Simulation summary

When Cs$_{2}$TeSe$_{2}$ (No. 36) (uniaxial [010] strain of +0.8%) is calculated with PBE, the volume is 41.3 Å³ per atom. We ran PET-MAD-S 1.6 (machine-learned potential) on ordered W$_{0.5}$Mo$_{0.5}$O$_{3}$ (No. 11) and found that its volume is 14.1 Å³ per atom. We ran PBEsol on TiTaGe$_{2}$Si$_{2}$ (No. 22) (uniaxial [100] strain of -1.5%) and found that its volume is 14.7 Å³ per atom. When FeCo$_{2}$NiB$_{4}$ (No. 38) (uniaxial [001] strain of +2.4%) is calculated with PBEsol, the volume is 7.7 Å³ per atom. When hexagonal GaN (+1% biaxial strain parallel to (0001)) is calculated with PBEsol, the volume is 11.5 Å³ per atom. Measurements on unstrained GaN (P63mc) find a volume of 11.52 Å³/atom (diffraction). We ran PBEsol on ordered Ge$_{0.375}$Si$_{0.625}$ (No. 38) (uniaxial [010] strain of -2.4%) and found that its volume is 20.8 Å³ per atom. We ran r2SCAN on KAgGeF$_{6}$ (No. 216) and found that its volume is 16.5 Å³ per atom. When cubic CoZrF6 (Fm-3m) is calculated with PET-OMat-S (machine-learned potential), the volume is 16.9 Å³ per atom. As measured, it has a volume of 15.93 Å³/atom (diffraction). When beta-GaS (No. 194) (uniaxial [1$\bar{1}$00] strain of +1.5%) is calculated with PET-OMAD-S+D3(BJ) (machine-learned potential), the volume is 20.4 Å³ per atom. Experiment gives unstrained GaS (P63/mmc) a volume of 21.57 Å³/atom (diffraction). When Co$_{7}$AuIn$_{4}$ (No. 187) (at 8 GPa) is calculated with PBEsol, the volume is 13.7 Å³ per atom. We ran PBE on CaZrO$_{3}$ (No. 148) and found that its volume is 14.0 Å³ per atom. As measured, CaZrO3 (Pm-3m) has a volume of 12.99 Å³/atom (diffraction). We ran PBE+D3(BJ) on orthorhombic BiIr2NbS8 (bismuth iridium niobium sulfide) (Pmn21) (-1% biaxial strain in the (001) plane) and found that its volume is 19.7 Å³ per atom. We ran PBE on AgAlB4C4 (P2/m) (-1% uniaxial strain along [001]) and found that its volume is 9.6 Å³ per atom. We ran PBE on CsCl-type LaMg and found that its volume is 31.3 Å³ per atom. Measurements on it find a volume of 31.29 Å³/atom (diffraction). We ran MACE-MPA-0 (machine-learned potential) on GaAl7 (Cmmm) and found that its volume is 16.6 Å³ per atom. We ran PBEsol on LiNbO$_{3}$ (No. 160) and found that its volume is 12.3 Å³ per atom. Experimentally, LiNbO3 (R3c) has a volume of 10.61 Å³/atom (293 K, diffraction). When A-type La$_{2}$O$_{3}$ (+0.75% biaxial strain parallel to (0001)) is calculated with PET-OMAD-S (machine-learned potential) (remark: doubtful: it relaxed to a cell whose proportions differ from the given one's by over 8%), the volume is 16.0 Å³ per atom. In experiments on unstrained La2O3 (Ia-3), the volume is 18.62 Å³/atom (diffraction). We ran non-SCC DFTB (tight binding) on low quartz (SiO$_{2}$) (uniaxial [0001] strain of +1%) and found that its volume is 12.4 Å³ per atom. In experiments on unstrained SiO2 (P3221), the volume is 12.54 Å³/atom (diffraction). We ran PBEsol on Pb3ZrTi2O9 (Pmm2) (+2% biaxial strain in the (001) plane) and found that its volume is 13.4 Å³ per atom. We ran PET-MAD-S 1.6+D3(BJ) (machine-learned potential) on ordered AlSe$_{0.5}$S$_{0.5}$ (No. 160) and found that its volume is 23.3 Å³ per atom. When LaZn$_{5}$ (No. 191) (-0.8% biaxial strain parallel to (0001)) is calculated with PBEsol, the volume is 17.2 Å³ per atom. In the lab, unstrained LaZn5 (P6/mmm) shows a volume of 18.36 Å³/atom (296 K, diffraction). When TiTa2NbC4 (Cm) (-3% biaxial strain in the (010) plane) is calculated with SevenNet-l3i5 (machine-learned potential), the volume is 10.6 Å³ per atom. When Ba$_{2}$PbSnO$_{6}$ (No. 225) (at 6 GPa) is calculated with PBEsol, the volume is 14.3 Å³ per atom. We ran PBEsol on Pt$_{6}$PdSi$_{2}$ (No. 189) and found that its volume is 14.9 Å³ per atom.